Simulation summary

Calculations on RbNpCl2F6 (Immm) with r²SCAN+rVV10 yield a Np spin moment magnitude (with SOC) of 1.63 μ_B and a net spin magnetic moment including spin–orbit interaction of 1.87 μB per formula unit.
With r²SCAN, we obtain for CrPd9Zn2 (P4/mmm) a ρλ along the worst axis of 14.3 ×10⁻¹⁶ Ω m².
Calculations on Ca2LaCu2GaO7 (P1) with r²SCAN yield an effective density of states for holes at T = 300 K of 3.8e+19 cm^-3, a VB1–VB2 splitting in the spin channel of the VBM of 0.35 eV and an energy separation between the spin-up and spin-down valence-band maxima of 0.00 eV.
With r²SCAN+rVV10, we obtain for Rb12KO7 (R-3) a saturation magnetization of 0.020 T and a Fermi-level spin polarization of -100 %.
With r²SCAN, we obtain for Fe9ZnSi2 (I4/mmm) a log-log slope of magnetic moment versus volume of 1.03 and a bulk modulus −V(∂P/∂V) of 159 GPa.
Calculations on Ca5Si3F (I4/mcm) with r²SCAN yield a mean Bader charge on calcium atoms of 1.37 e, a mean Bader charge on silicon atoms of -1.99 e and a mean Bader charge on fluorine atoms of -0.91 e.
Calculations on Tm3Mn3Ga2Si (P-62m) with r²SCAN yield a Ga quadrupolar coupling constant C_Q (absolute value) of 11.0 MHz, a highest-frequency Ga NQR line of 5.88 MHz, a V_zz(Si) of -1.14 ×10²¹ V/m² and a Si quadrupolar asymmetry parameter η_Q of 0.22.
With r²SCAN, we obtain for Sr3Ca12Al (P4/mmm) a 450 nm reflectance of 56 %, a 550 nm reflectance of 72 %, a 633 nm reflectance of 75 % and a 650 nm reflectance of 74 %.
Calculations on BaP4Te2 (Pnma) with r²SCAN+rVV10 yield a V/N of 27 Å³/atom. As measured, it has a volume of 27.01 Å³/atom (diffraction).
Calculations on AgMnOS (P4/nmm) with r²SCAN yield a magnetization M of 0.0 μB/atom.
Calculations on Ba2Ti4O9F2 (C2/m) with r²SCAN yield a B/G of 1.98, a longitudinal acoustic velocity of 6.76 km/s, a transverse sound velocity of 3.71 km/s, a mean sound velocity v_m of 4.14 km/s, a θ_D of 528 K and a κ_min of 1.4 W/(m K).
Calculations on ordered ZnTe0.25Se0.75 (R3m) with r²SCAN+rVV10 yield an electron effective mass m* of 0.13 m₀.
Calculations on Zr2AgGa (Fm-3m) with r²SCAN yield an unscreened Drude plasma frequency ħω_p of 1.61 eV, a lowest plasmon energy of 14.03 eV, a percentage of solar radiation absorbed by an opaque slab of 46 %, a VLT (10 nm film) of 24 % and an average interband contribution to Im(ε) in the 800–2500 nm range of 35.
With r²SCAN shifted to the HSE06 gap, we obtain for Na2DyYS4 (P2/m) (remark: 4f levels left out) an E_onset (direct absorption, α = 1/μm) of 4.03 eV, a calculated E_onset − E_g of 0.80 eV, an E_onset (direct absorption, α = 10/μm) of 4.08 eV, an absorption coefficient at 589 nm from direct transitions of 0.00 per μm and an ideal solar cell efficiency η (thickness L = 0.5 μm, direct absorption) of 0.0 %.
Calculations on VPt8Zn2 (C2/m) with r²SCAN yield an ω_p of 2.27 eV, an RMS Fermi velocity of 1.84 ×10⁵ m/s, a product of resistivity and mean free path of 20.5 ×10⁻¹⁶ Ω m², a minimum plasma frequency of 2.20 eV, a max. plasma freq. of 2.39 eV and a ρλ along the most favorable axis of 19.1 ×10⁻¹⁶ Ω m².
Calculations on YCoTeO6 (P-31c) with r²SCAN+U yield a slope of E_g versus pressure of 15.4 meV/GPa, a calculated ∂E_g/∂(ln V) of -2.58 eV, a calculated V(∂E_g^dir/∂V) of -2.68 eV and a bulk modulus −V(∂P/∂V) of 167 GPa.